First-principles data

hexagonal CuKTe in P$\bar{6}$m2, no. 187 was studied in HSE06 hybrid DFT, where its calculated band gap E$_g$ equals 1.62 eV.
1T-Lu2CCl2 in P-3m1 was studied in HSE06 hybrid DFT, where its calculated band gap E$_g$ equals 1.65 eV.
ZnSbO2Cl in Cmcm was studied in r2SCAN+D4, where its calculated band gap E$_g$ equals 2.83 eV.
RaNi12B6 in Cmcm was studied in r2SCAN meta-GGA, where its calculated band gap E$_g$ equals 0.00 eV.
Within HSE06 hybrid DFT, tetragonal AlHO in I4/mmm, no. 139 is found to have a calculated band gap E$_g$ of 5.97 eV.
Within DD-r2SCANH, LiAl3B2O8 in P21/c is found to have a calculated band gap E$_g$ of 10.69 eV.
CsSnBr3 in P4/mbm was studied in HSE06 hybrid DFT, where its calculated band gap E$_g$ equals 0.92 eV.
Within r2SCAN meta-GGA, α-strontium phosphate in R$\bar{3}$m, no. 166 is found to have a calculated band gap E$_g$ of 6.45 eV.
triclinic K$_2$H$_7$F$_9$ in P1, no. 1 was studied in HSE06 hybrid DFT, where its calculated band gap E$_g$ equals 9.41 eV.
In the lab, AgTaO7Se2 (Cmcm) shows a band gap of 3.55 eV (powder, 295 K, diffuse reflectance). Within r2SCAN+rVV10, orthorhombic AgTaO$_7$Se$_2$ in Cmcm, no. 63 is found to have a calculated band gap E$_g$ of 2.51 eV.
Experiment gives Na2Ti3O7 (P21/m) an optical gap of 3.7 eV (pristine, undoped, UV-vis diffuse reflectance). Within r2SCAN meta-GGA, Na2Ti3O7 in P21/m is found to have a calculated band gap E$_g$ of 3.57 eV.
Within DD-r2SCANH with spin-orbit coupling, tetragonal W$_2$NaCs$_3$O$_8$ in P$\bar{4}$, no. 81 is found to have a calculated band gap E$_g$ of 8.32 eV.
In experiments on LaCuOS (P4/nmm), the band gap is 3.1 eV (298 K). tetragonal lanthanum copper oxysulfide in P4/nmm, no. 129 was studied in HSE06 hybrid DFT, where its calculated band gap E$_g$ equals 2.99 eV.
orthorhombic SnInNaO$_4$ in Pnma, no. 62 was studied in HSE06 hybrid DFT, where its calculated band gap E$_g$ equals 2.82 eV.
Within HSE06 hybrid DFT, tetragonal strontium thioaluminate in I422, no. 97 is found to have a calculated band gap E$_g$ of 4.95 eV.
rhombohedral YRbO$_2$ in R$\bar{3}$m, no. 166 was studied in r2SCAN meta-GGA, where its calculated band gap E$_g$ equals 4.15 eV.
Within DD-RSH-CAM with spin-orbit coupling, monoclinic ZnBa$_2$AsN in P2$_1$/m, no. 11 is found to have a calculated band gap E$_g$ of 1.51 eV.
Within r2SCAN meta-GGA, Cu2RhIrO4 in R-3m is found to have a calculated band gap E$_g$ of 0.97 eV.
monoclinic Mo$_2$Nb$_2$O$_{11}$ in C2/m, no. 12 was studied in HSE06 hybrid DFT, where its calculated band gap E$_g$ equals 3.16 eV.
Within HSE06 hybrid DFT, cubic lead molybdate in P2$_1$3, no. 198 is found to have a calculated band gap E$_g$ of 5.12 eV.
Experiment gives Li2MgGeO4 (orthorhombic Pmn2_1, Pmn21) a band gap of 5.47 eV (powder, 300 K, diffuse reflectance spectroscopy). Within HSE06 hybrid DFT, tetragonal lithium magnesium germanate in P4$_1$22, no. 91 is found to have a calculated band gap E$_g$ of 6.16 eV.
Within r2SCAN meta-GGA, trigonal ZnPr$_3$PO$_4$ in P$\bar{3}$m1, no. 164 (remark: 4f levels left out) is found to have a calculated band gap E$_g$ of 1.73 eV.
Measurements on Ca2MgSi2O7 (P-421m) find an optical gap of 7.0 eV (roughly, between 10 K and room temperature, from the excitation spectra of Eu²⁺). Within r2SCAN meta-GGA, tetragonal dicalcium magnesium disilicate in P$\bar{4}$2$_1$m, no. 113 is found to have a calculated band gap E$_g$ of 5.23 eV.
Within HSE06 hybrid DFT, AlAsO4 in R32 is found to have a calculated band gap E$_g$ of 5.25 eV.